Calculated properties

## Cd4HgTe5 (Imm2)
Stillinger-Weber (force field) results
average volume per atom: 33.9 Å^3/atom

## N-phase sodium niobium oxide
PET-OMat-S (machine-learned potential) results
average volume per atom: 12.6 Å^3/atom
experiment: volume 11.93 Å³/atom (84 K, diffraction)

## monoclinic In3Al2GaN6 (#8)
PBEsol results
average volume per atom: 13.1 Å^3/atom

## triclinic MgZn3Si4N8 (#1)
PBEsol results
average volume per atom: 10.4 Å^3/atom

## IrAl (R-3m)
MACE-MPA-0 (machine-learned potential) results
average volume per atom: 13.6 Å^3/atom

## Rb2PtI6 (Fm-3m)
PBEsol results
average volume per atom: 38.3 Å^3/atom
experiment: volume 39.20 Å³/atom (diffraction)

## monoclinic ZrSiGe2O8 (#10)
rigid-ion Morse (force field) results
average volume per atom: 10.0 Å^3/atom

## orthorhombic CaPbTi2O6 (#25)
MACE-MPA-0 (machine-learned potential) results
remark: doubtful: it relaxed to a cell whose proportions differ from the given one's by over 8%
average volume per atom: 13.8 Å^3/atom

## orthorhombic Hf2ZrTaSi8 (#21)
PBE results
average volume per atom: 15.9 Å^3/atom

## bunsenite (nickel monoxide)
SevenNet-l3i5 (machine-learned potential) results
remark: not the ground state
average volume per atom: 9.4 Å^3/atom
experiment: volume 9.12 Å³/atom (diffraction)

## hexagonal Ti6InSn (#187)
PET-MAD-S 1.6 (machine-learned potential) results
average volume per atom: 17.9 Å^3/atom

## monoclinic TiGe2O6 (#5)
r2SCAN results
average volume per atom: 15.0 Å^3/atom

## Sn3Ge4C (P-43m)
LDA results
average volume per atom: 22.6 Å^3/atom

## ScGaY2N4 (Pm)
LDA results
average volume per atom: 14.6 Å^3/atom

## tetragonal Bi2O2S (bismuth oxysulfide) (#139)
LDA results
average volume per atom: 17.3 Å^3/atom

## Nb6B3C (Amm2)
PBEsol results
average volume per atom: 12.2 Å^3/atom

## D022 TaPd3 (#139)
PBE results
average volume per atom: 15.5 Å^3/atom
experiment: volume 15.01 Å³/atom (diffraction)

## orthorhombic Na4AgCl3Br2 (#71)
PBEsol results
average volume per atom: 23.1 Å^3/atom

## Hf2TiVO8 (Cm)
PET-OMat-S+D3(BJ) (machine-learned potential) results
average volume per atom: 13.3 Å^3/atom

## monoclinic Sn4S5TeSe2 (#8)
PET-OMat-S (machine-learned potential) results
average volume per atom: 26.5 Å^3/atom

## trigonal tellurium
PW91 results
average volume per atom: 35.0 Å^3/atom
experiment: volume 33.77 Å³/atom (diffraction)

## monoclinic Al4P2NAs (#6)
PBE results
average volume per atom: 18.5 Å^3/atom

## GaAl2Sb3 (Imm2)
PBE results
average volume per atom: 30.2 Å^3/atom

## orthorhombic HfTi2ZrO8 (#38)
PET-MAD-S 1.6 (machine-learned potential) results
average volume per atom: 10.6 Å^3/atom